Computed values

PET-OMat-S (machine-learned potential) predicts that Y3Al [Pm-3m] has an average volume per atom of 27.3 Å3/atom.

rigid-ion Morse (force field) gives TiGeO$_4$ [P2/c] an average volume per atom of 9.9 Å3/atom.

rev-vdW-DF2 predicts that zinc telluride [P$\bar{3}$m1] has an average volume per atom of 28.5 Å3/atom. As measured, ZnTe (F-43m) has a volume of 28.08 Å³/atom (diffraction).

PBEsol predicts that Cd4Zn3S6Se [R3m] (-0.5% biaxial strain in the (0001) plane) has an average volume per atom of 22.6 Å3/atom.

PBEsol gives SrAuLiSi$_2$ [I$\bar{4}$m2] an average volume per atom of 18.9 Å3/atom.

r2SCAN predicts that NaCl-type indium arsenide has an average volume per atom of 22.9 Å3/atom. As measured, InAs (F-43m) has a volume of 27.79 Å³/atom (diffraction).

MACE-MPA-0 (machine-learned potential) predicts that Ta$_2$ZrMoP$_4$ [Pmm2] has an average volume per atom of 15.6 Å3/atom.

HSE06 predicts that rock-salt YN [Fm-3m] (-1.5% uniaxial strain along [001]) has an average volume per atom of 14.4 Å3/atom. As measured, unstrained YN (Fm-3m) has a volume of 14.65 Å³/atom (diffraction).

PBEsol gives silicon carbide [I2$_1$2$_1$2$_1$] an average volume per atom of 10.9 Å3/atom. Experiment gives SiC (R3m) a volume of 10.35 Å³/atom (diffraction).

r2SCAN predicts that ordered In$_{0.5}$Al$_{0.5}$N [R$\bar{3}$m] (biaxially strained by +0.8% in the (11$\bar{2}$0) plane) has an average volume per atom of 10.6 Å3/atom.

PET-OMAD-S (machine-learned potential) gives AgCuHgSiSe$_4$ [I$\bar{4}$] an average volume per atom of 23.5 Å3/atom.

r2SCAN predicts that PdNiSi$_2$ [Pmm2] has an average volume per atom of 12.8 Å3/atom.

PET-OMAD-S (machine-learned potential) gives InGa$_2$P$_2$Sb [Imm2] (-1.5% strain applied along the [010] axis) an average volume per atom of 24.2 Å3/atom.

rVV10 gives GeClBr [C2/m] (remark: doubtful: it relaxed to a cell whose proportions differ from the given one's by over 8%) an average volume per atom of 28.4 Å3/atom.

WC predicts that Cs2AgRhCl6 [Fm-3m] has an average volume per atom of 25.4 Å3/atom.

mBEEF predicts that Ti3Ge [Pm-3m] has an average volume per atom of 15.8 Å3/atom.

WC predicts that hexagonal dicobalt germanide has an average volume per atom of 11.1 Å3/atom.

SCAN0 predicts that InAl$_2$NAs$_2$ [P3m1] (biaxially strained by +1.5% in the (0001) plane) has an average volume per atom of 20.0 Å3/atom.

r2SCAN+D3(BJ) gives boron monoselenide [R$\bar{3}$m] (remark: doubtful: the cell may not be fully relaxed) an average volume per atom of 16.1 Å3/atom.

PBEsol gives In$_4$Al$_2$As$_3$P$_3$ [P3m1] an average volume per atom of 24.9 Å3/atom.

r2SCAN+D3(BJ) predicts that WMo$_2$S$_2$Se$_4$ [Cm] has an average volume per atom of 19.7 Å3/atom.

PBEsol predicts that ScHf$_2$Cu$_3$ [P4/mmm] has an average volume per atom of 16.4 Å3/atom.

AM05 gives ZrCuAg [I4mm] an average volume per atom of 16.6 Å3/atom.

PBEsol predicts that ordered Mg$_{0.5}$Cd$_{0.5}$S$_{0.5}$Se$_{0.5}$ [R3m] (biaxially strained by -1.5% in the (0001) plane) has an average volume per atom of 24.9 Å3/atom.

LDA predicts that cesium sodium rhodium fluoride (Cs2NaRhF6) [Fm-3m] (+3% biaxial strain parallel to (001)) has an average volume per atom of 15.9 Å3/atom.

r2SCAN+D3(BJ) gives B$_4$Se$_4$ClF$_3$ [Amm2] an average volume per atom of 21.9 Å3/atom.

r2SCAN gives Sc2InAl2N5 [R-3m] (at 8 GPa) an average volume per atom of 10.1 Å3/atom.

PET-OMat-S (machine-learned potential) gives Sr$_4$MnPdO$_6$ [C2/m] an average volume per atom of 15.6 Å3/atom.

LAK gives MgBeSe$_2$ [P$\bar{4}$m2] an average volume per atom of 21.9 Å3/atom.

LDA gives ordered Ga$_{0.75}$Al$_{0.25}$P$_{0.5}$As$_{0.5}$ [R3m] an average volume per atom of 21.0 Å3/atom.

PET-OMAD-S (machine-learned potential) gives Sr$_3$STe$_2$ [P$\bar{3}$m1] an average volume per atom of 32.6 Å3/atom.

r2SCANh+SOC gives niobium diarsenide [C2/m] (biaxially strained by +0.5% in the (001) plane) an average volume per atom of 18.2 Å3/atom. Experimentally, unstrained NbAs2 (C2/m) has a volume of 18.01 Å³/atom (295 K, diffraction).